Sc2AsTe [P63/mmc] / r²SCAN / volume per atom: 23 Å³/atom
α-molybdenum digermanide(0 0 1) surface / r²SCAN / work function Φ: 4.7 eV
Ba3P14 [P21/c] / strained cells' levels (r2SCAN, without spin-orbit coupling) / deformation potential constant for holes: 0.4 eV
copper arsenide (Cu5As) [Cmmm] / r2SCAN+rVV10 / hyperbolic bandwidth: 0.00 eV / chroma C*: 4 / CIELAB L*: 79 / red–green coordinate a*: 2 / colour coordinate b*: 3 / lowest principal plasma energy: 6.43 eV
chalcopyrite copper gallium sulfide / HSEsol, of the electrons alone, at long wavelengths / refraction index: 2.544 / birefringence magnitude: 0.005; vs lab value: refractive index = 2.67 (chalcopyrite), size of the birefringence = 0.0057 (ne < no)
samarium iridium antimonide (SmIrSb) [Pnma] / r2SCAN, from the optical spectrum / plasma frequency ω_p of the free electrons: 3.51 eV
alpha-Ga4GeO8 [C2/m] / r²SCAN / maximum directional lattice thermal conductivity at 300 K from the Boltzmann transport equation with r2SCAN: 22.52 W m-1 K-1
delta-TaN [Fm-3m] / r2SCAN+rVV10 / modulus of rigidity: 120 GPa / Young's modulus: 325 GPa; vs lab value: TaN (hcp): Young's modulus = 575.6 GPa
Cu2MgSiTeS3 [Cm] / TASK / theoretical energy band gap: 2.2 eV
Mg2Ag6In intermetallic [P4_2/mnm] / r²SCAN / heat of formation: -0.1 eV per atom
ordered ZnSe0.8S0.2 [R3m] / HSE / theoretical E_g (direct): 2.51 eV; vs lab value: ZnSe0.8S0.2 (P63mc): band gap = 2.84 eV (nanostructure, UV-vis absorption edge)
Ni3(PO4)(P2O7) [P2_1/c] / HSE / theoretical E_g (direct): 1.05 eV
BaCdS2 [Pnma] / r2SCAN+rVV10 / heat of formation: -1.6 eV per atom
InAl(BO3)2 [R-3], temperature: 300, mass of: In, mass: 27.0 / Boltzmann equation in r2SCAN, with In's mass set to 27 / relative coherence contribution to the lattice thermal conductivity at 300 K (BTE, r2SCAN, one element's mass changed): 1.40 % / four-phonon scattering fraction for heat-carrying modes at 300 K from the Boltzmann transport equation with r2SCAN and an altered atomic mass for one element: 3.3 % / phonon mean free path at 50% cumulative lattice thermal conductivity at 300 K (BTE, r2SCAN, one element's mass changed): 43.4 nm / BTE-calculated LTC along the a axis at 300 K using r2SCAN with one element assigned a different mass: 32.18 W m-1 K-1 / κ_l,b (300 K, BTE, r2SCAN, mass substitution on one element): 32.18 W m-1 K-1 / lattice thermal conductivity along the c axis at 300 K (BTE, r2SCAN, one element's mass modified): 24.82 W m-1 K-1
haydeeite (Cu3Mg(OH)6Cl2) / r2SCAN+U / bulk modulus B_0: 48 GPa
scandium palladium silicide (Sc3Pd7Si4) [C2/m] / r²SCAN / total magnetic moment per atom: 0.0 Bohr magnetons per atom
cesium lead fluoride (Cs6PbF8) [R-3] / PBE0 / volume per atom: 26 Å³/atom
cubic perovskite lead titanate / r2SCAN+rVV10 / crystallographic density D_x: 8.33 g/cm^3 / decomposition energy ΔE_d (compound minus competing phases): 19 meV/atom / E_coh: 5.90 eV per atom; vs lab value: PbTiO3 (macedonite, tetragonal, P4mm): density = 7.82 g/cm³ (natural mineral)
ZnAlAsS(0 1 0) surface [Pca2_1] / r²SCAN / surface energy γ: 0.4 J/m²
gadolinium copper oxide (GdCuO2) [R-3m] / r2SCAN+U / crystallographic density D_x: 6.54 g/cm^3 / decomposition energy ΔE_d (compound minus competing phases): 19 meV/atom
tetragonal beta-bismuth oxide / HSE06, with r2SCAN's spin-orbit correction / theoretical band gap energy E_g of the photodiode material: 2.51 eV
MnFe6Ga6 intermetallic [Immm] / r2SCAN+DMFT at 600 K with a fixed double counting, paramagnetic, with an assumed rate for phonons / DMFT-calculated specific electrical resistance at 600 K: 163 μΩ·cm / S(600 K) from paramagnetic DMFT: 3 μV K⁻¹
calcium niobium oxide (Ca3NbO6) [Cmc2_1] / HSE / theoretical E_g (direct): 2.28 eV / theoretical band-gap energy (incl. SOC): 2.27 eV
manganese tantalum oxide (Mn4Ta2O9) [P-3c1] / r2SCAN+U, with HSE06's ε∞ / static dielectric constant κ: 16